tetragonal Ag2 Ba1 F4 (space group #88) was studied in r²SCAN, where its theoretical band gap equals 2.07 eV.
Within HSE, HgSH (space group P21/c) is found to have a theoretical least direct gap of 2.69 eV.
monoclinic Mn1 O6 Sr2 W1 (space group #14) was studied in r2SCAN+U, where its largest atomic moment equals 4.20 μB, its magnetisation equals 0.00 T and its lead of parallel spins over the best other order equals -9 meV per magnetic atom. When it is measured, the ordered moment is 4.54 μB (for Mn, 2.4 K, neutron powder diffraction).
cubic La2 O4 Sr1 (space group #227) was studied in HSE, where its lattice thermal conductivity along a at 300 K by the Boltzmann equation in HSE06 equals 7.83 W/(m K), its lattice thermal conductivity along b at 300 K by the Boltzmann equation in HSE06 equals 7.83 W/(m K), its lattice thermal conductivity along c at 300 K by the Boltzmann equation in HSE06 equals 7.83 W/(m K), its free path beyond which half of the heat is carried at 300 K by the Boltzmann equation in HSE06 equals 96.5 nm, its mean lattice thermal conductivity with one isotope of each element at 300 K by the Boltzmann equation in HSE06 equals 7.84 W/(m K) and its share of the heat-carrying phonons' scattering that is by four-phonon collisions at 300 K by the Boltzmann equation in HSE06 equals 4.7 %.